Crystal; Space group; Case; Functional; Result; experiment
TaWB2; Amm2; wavelength: 633, thickness: 10; r2SCAN; "least plasma energy over polarisations 5.72 eV; reflectance at 633 nm 58 %; plasmonic quality −ε1/ε2 at 633 nm 0.27; lightness L* 78; redness a* 1; yellowness b* 6"; -
KSbS2; P21/c; -; HSE06 with spin-orbit coupling; theoretical band gap 2.29 eV; KSbS2 (C2/c): band gap 1.67 eV (polycrystal, 300 K, database entry flagged as not calculated)
Cs2AgAlI6; Fm-3m; -; r2SCAN+rVV10; electron effective mass 0.16 m_e; -
BaMg2F6; P4/mmm; -; HSE06; theoretical least direct gap 9.53 eV; -
Zn2(NH2)Br3; Pc; -; r2SCAN+rVV10; volume 19.4 Å³/atom; -
2H-CdI2; P-3m1; -; r2SCAN; electronic permittivity 4.85; CdI2 (phase not stated): electronic permittivity 4.3 (along c, infrared reflectivity)
VRuAs; F-43m; -; PBEsol; density 8.06 g/cm³; -
Cs2Hg3Sn2S8; P-1; -; HSE06; theoretical least direct gap 2.72 eV; -
ScBr3 (scandium bromide); R-3; -; the Bethe-Salpeter equation (on r2SCAN's bands); "binding energy of the lowest singlet exciton by the Bethe-Salpeter equation 1.164 eV; height of the lowest singlet exciton above the lowest triplet 34.0 meV"; -
Rb2SnAs2; Ibam; -; G0W0@r2SCAN (with r2SCAN's spin-orbit coupling added); "theoretical least direct gap by G0W0 with spin-orbit coupling 2.20 eV; theoretical excess of the least direct gap over the band gap by G0W0 with spin-orbit coupling 0.26 eV"; -
TaNiSi; Pnma; -; r2SCAN, Reuss's bound at 300 K; Reuss bulk modulus at 300 K by r2SCAN 229.4 GPa; -
LuThSb2Te2; P4mm; -; r2SCAN+rVV10; "width of the hyperbolic range of photon energy 0.89 eV; chroma C* 8; lightness L* 66; redness a* 3; yellowness b* -7; least plasma energy over polarisations 0.81 eV"; -
MgS2; Pa-3; -; PBEsol, quasi-harmonic to first order; "mean linear thermal expansion at 300 K by PBEsol 11.3 10⁻⁶/K; mean linear thermal expansion from 300 to 1000 K by PBEsol 12.5 10⁻⁶/K; mean Grüneisen parameter at 300 K by PBEsol 1.11; thermal pressure coefficient at 300 K by PBEsol 2.17 MPa/K"; -
Na2Sr2Pd; I4/mmm; -; r2SCAN; "least plasma energy over polarisations 3.54 eV; share of sunlight that a flat surface absorbs 28 %; plasmonic quality −ε1/ε2 at 633 nm 1.93; reflectance at 633 nm 76 %; transmittance of daylight through a film 10 nm thick 65 %; contrast of the reflectance between polarisations at 633 nm 8 points"; -
K4PdH4Te; I4/mmm; -; r2SCAN; "density 2.50 g/cm³; energy above competing phases 45 meV/atom; cohesive energy 2.48 eV/atom"; -
YThH6; Pm-3; -; PBEsol; "logarithmic mean energy of the phonons that couple 43.6 meV; product of λ and the phonons' mean square energy 2020 meV²"; -